DFT results

hybrid DFT (HSE06) run on Zn3BeTe2S2 (space group Cmm2) finished: cell volume per atom = 22.6 A^3/atom
LAK run on InMgPd6 (space group Cmmm) finished: cell volume per atom = 16.9 A^3/atom
DFT-PBEsol run on Co4MnTi3 (space group Im-3m) finished: cell volume per atom = 12.2 A^3/atom
DFT-PBEsol run on M'-type lutetium tantalate finished: cell volume per atom = 11.8 A^3/atom [measured: volume 11.92 Å³/atom (diffraction)]
PET-OMAD-S (machine-learned potential) run on Zn5AgPt4 (space group P4/mmm) finished: cell volume per atom = 14.2 A^3/atom
PET-OMAD-S (machine-learned potential) run on NbTiSi4 (space group C2/m) finished: cell volume per atom = 14.3 A^3/atom
DFT (LDA) run on Mn2LiNaCl6 (space group R3) finished: cell volume per atom = 19.9 A^3/atom
PET-OMAD-S (machine-learned potential) run on Pt3Sb2 (space group Ibam) finished: cell volume per atom = 18.9 A^3/atom